Simulation summary

Formula  Symmetry  Case  Functional  Remark  Bulk modulus K [GPa]  experiment
Pb4SSeTe2  Fmmm  -  PET-OMAD-S (machine-learned potential)  -  46  -
BiSnCuSb  Pm  -  MACE-MPA-0 (machine-learned potential)  -  43  -
YSc2AlN4  Cm  -  r²SCAN  -  182  -
wurtzite BeTe  P63mc  -  GGA-PBEsol  -  60  BeTe (F-43m): bulk modulus 66.8 GPa
Co2P  I4/mmm  -  HSE  -  258  -
SrPdAs  P-6m2  on the lattice of BaPdAs  r²SCAN  -  47  -
NiGe  Pm-3m  -  GGA-PBEsol  -  154  -
MoW3Se7Te  P3m1  -  rVV10  -  50  -
In3CuAuCo  P-3m1  -  MACE-MPA-0 (machine-learned potential)  -  74  -
Bi2Sn2Mg  R-3m  -  PET-MAD-S 1.6 (machine-learned potential)  -  40  -
Ta7BaO9  P4/mmm  -  r²SCAN  -  235  -
Cd2MgTe3  Imm2  -  GGA-PBEsol  -  40  -
BeCaAsH  P3m1  on the lattice of CaBePH  r²SCAN  -  89  -
1T-VSe2  P-3m1  at 0.5 GPa  LDA  doubtful  57  VSe2 (1T trigonal, P-3m1): bulk modulus 46.5 GPa (300 K, high-pressure powder x-ray diffraction)
InIrNbLi  F-43m  -  vdW-DF-C09  -  177  -
Au3Zr5  P4/mmm  -  GGA-PBEsol  -  136  -